Task: estimate the rev-vdW-DF2 result for TaI2Br3 (space group Pmmn).
Answer: density 4.64 g/cm³ and energy above competing phases 64 meV/atom

Q: What does r2SCAN give for LuIr2Ge2 (space group I4/mmm)?
A: The theoretical band gap is 0.00 eV.

Task: estimate the PBEsol result for Rh3PbBiS2 (space group R-3m).
Answer: spin polarisation of the current, negative for the minority spin 0.0 % and ratio of the middle to the lowest plasma frequency 1.1

Task: estimate the PBE result for Ag3TeBr (space group Cc).
Answer: volume 26.7 Å³/atom

Task: estimate the r2SCAN result for Na3Sc7S12 (space group P2/m).
Answer: density 2.80 g/cm³ and cohesive energy 5.12 eV/atom

Q: What does r2SCAN give for LiCu3Zn2 (space group P-3m1)?
A: The formation energy is -0.10 eV/atom.

Task: estimate the r2SCAN result for rutile OsO2.
Answer: formation energy -1.05 eV/atom
Experiment gives it a formation enthalpy of -295.8 kJ/mol, or -1.022 eV/atom (298.15 K, solid-electrolyte emf with DSC heat capacity).

Q: What does HSE06 give for ilmenite-type TiSnO3 (space group R-3)?
A: The theoretical band gap is 1.89 eV.
When it is measured, the band gap is 1.82 eV (powder, diffuse reflectance).

Q: What does r2SCAN give for ZnGa2P4 (space group P21) (temperature: 300, carriers: holes, doping: 19)?
A: The longitudinal modulus, as AMSET was given it is 144 GPa.

Q: What does the static χ⁽²⁾, static, by perturbation theory give for Cs2NaAsF6 (space group Fm-3m)?
A: The largest static d for like polarisations is 0.00 pm/V and the powder-averaged static d is 0.00 pm/V.

Task: estimate the r2SCAN result for Y2TcH6 (space group Fm-3m).
Answer: density 5.19 g/cm³, energy above competing phases 19 meV/atom, cohesive energy 3.78 eV/atom and states at Fermi level 0.38 per eV per atom

Task: estimate the PBEsol result for Na2B3C3 (space group P-62m).
Answer: logarithmic mean energy of the phonons that couple 50.0 meV, London penetration depth without defects 61 nm, coherence length without defects 11 nm, spread of the superconducting gap over the Fermi surface 149 % and product of λ and the phonons' mean square energy 4459 meV²